DFT results

With MACE-MPA-0 (machine-learned potential), we obtain for W2TiVO8 (space group Cmmm) (remark: doubtful: it relaxed to a cell whose proportions differ from the given one's by over 8%; without LO-TO splitting) a highest optical phonon frequency at Γ of 655 cm^-1.
Calculations on ClK2PPb (space group Cmmm, #65) with SevenNet-l3i5 (machine-learned potential) (remark: doubtful: it relaxed to a cell whose proportions differ from the given one's by over 8%; without LO-TO splitting) yield a highest optical phonon frequency at Γ of 146 cm^-1.
With PET-OMat-S+D3(BJ) (machine-learned potential), we obtain for CrMoO5S (space group Pm, #6) (remark: without LO-TO splitting) a highest optical phonon frequency at Γ of 979 cm^-1.
Calculations on Hg4ZnSeTe4 (space group R3m) with Stillinger-Weber (force field) (remark: without LO-TO splitting) yield a highest optical phonon frequency at Γ of 265 cm^-1.
With PBEsol, we obtain for CoRh (space group P-6m2, #187) (remark: without LO-TO splitting) a highest optical phonon frequency at Γ of 280 cm^-1.
Calculations on Cd2SeTe3Zn2 (space group R3m, #160) with PBE (remark: without LO-TO splitting) yield a highest optical phonon frequency at Γ of 184 cm^-1.
With PET-MAD-S 1.6 (machine-learned potential), we obtain for ordered PdSn0.5Ge0.5 (space group Pmn21, #31) (remark: without LO-TO splitting) a highest optical phonon frequency at Γ of 214 cm^-1.
With PET-OMAD-S (machine-learned potential), we obtain for LiScTe4 (space group P21/c) (remark: without LO-TO splitting) a highest optical phonon frequency at Γ of 287 cm^-1.
With Stillinger-Weber (force field), we obtain for Cd2HgS2Te (space group P3m1, #156) (remark: without LO-TO splitting) a highest optical phonon frequency at Γ of 364 cm^-1.
With PBEsol, we obtain for ordered TiGa0.5Al0.5 (space group Pmmm, #47) (remark: without LO-TO splitting) a highest optical phonon frequency at Γ of 323 cm^-1.
Calculations on ordered In0.6Al0.4P (space group R3m, #160) with PBEsol (remark: without LO-TO splitting) yield a highest optical phonon frequency at Γ of 439 cm^-1.
With MACE-MPA-0 (machine-learned potential), we obtain for Al2NP (space group R3m, #160) (remark: without LO-TO splitting) a highest optical phonon frequency at Γ of 638 cm^-1.
With PBEsol, we obtain for Ti2InN3 (space group P-3m1) (remark: without LO-TO splitting) a highest optical phonon frequency at Γ of 582 cm^-1.
With PBE, we obtain for Ga4AlAs5 (space group Cm) (remark: without LO-TO splitting) a highest optical phonon frequency at Γ of 348 cm^-1.
Calculations on CoFe2Ni (space group I4/mmm, #139) with PBE (remark: without LO-TO splitting) yield a highest optical phonon frequency at Γ of 288 cm^-1.
With PET-MAD-S 1.6 (machine-learned potential), we obtain for ordered Ge0.5Si0.5P (space group Cm, #8) (remark: without LO-TO splitting) a highest optical phonon frequency at Γ of 434 cm^-1.
With MACE-MPA-0 (machine-learned potential), we obtain for Mg5S4Te (space group R-3m) (remark: without LO-TO splitting) a highest optical phonon frequency at Γ of 345 cm^-1.
Calculations on YSc5N6 (space group C2/m) with PET-OMat-S (machine-learned potential) (remark: without LO-TO splitting) yield a highest optical phonon frequency at Γ of 624 cm^-1.
With PBEsol, we obtain for Co2FeNi (space group P4/mmm, #123) (remark: without LO-TO splitting) a highest optical phonon frequency at Γ of 283 cm^-1.
With PET-MAD-S 1.6 (machine-learned potential), we obtain for C2NTi2V (space group I4mm, #107) (remark: without LO-TO splitting) a highest optical phonon frequency at Γ of 655 cm^-1.
With MACE-MPA-0+D3(BJ) (machine-learned potential), we obtain for YScAl2N4 (space group R-3m) (remark: without LO-TO splitting) a highest optical phonon frequency at Γ of 689 cm^-1.
With PET-OMat-S (machine-learned potential), we obtain for AuPb4Rh (space group I422, #97) (remark: without LO-TO splitting) a highest optical phonon frequency at Γ of 131 cm^-1.
With MACE-MPA-0 (machine-learned potential), we obtain for MgSiO3 (space group C2/m) (remark: without LO-TO splitting) a highest optical phonon frequency at Γ of 995 cm^-1. Measurements on MgSiO3 (R-3) find a highest zone-centre phonon of 802 cm⁻¹ (powder, 293 K, Raman spectroscopy).
With PBEsol, we obtain for Cd3In (space group R-3m, #166) (remark: doubtful: it relaxed to a cell whose proportions differ from the given one's by over 8%; without LO-TO splitting) a highest optical phonon frequency at Γ of 138 cm^-1.
With PBE+D3(BJ), we obtain for S4SnTi (space group C2/m, #12) (remark: without LO-TO splitting) a highest optical phonon frequency at Γ of 352 cm^-1.
With PET-OMat-S (machine-learned potential), we obtain for CdCu2S4Ti (space group I-42m, #121) (remark: without LO-TO splitting) a highest optical phonon frequency at Γ of 398 cm^-1.
With MACE-MPA-0 (machine-learned potential), we obtain for NiPtZr2 (space group P21/m, #11) (remark: without LO-TO splitting) a highest optical phonon frequency at Γ of 181 cm^-1.
With PBEsol, we obtain for InAl2As2Sb (space group Imm2) (remark: without LO-TO splitting) a highest optical phonon frequency at Γ of 349 cm^-1.
With PET-OMAD-S (machine-learned potential), we obtain for C5Hf6 (space group C2/m, #12) (remark: without LO-TO splitting) a highest optical phonon frequency at Γ of 662 cm^-1.
With PBEsol, we obtain for Na3Ag2Cl5 (space group Immm) (remark: without LO-TO splitting) a highest optical phonon frequency at Γ of 215 cm^-1.
Calculations on Co2CrO6Pd3 (space group C2/m, #12) with SevenNet-0 (machine-learned potential) (remark: without LO-TO splitting) yield a highest optical phonon frequency at Γ of 586 cm^-1.
Calculations on Mo2NbTaW2 (space group Amm2, #38) with SevenNet-l3i5 (machine-learned potential) (remark: without LO-TO splitting) yield a highest optical phonon frequency at Γ of 210 cm^-1.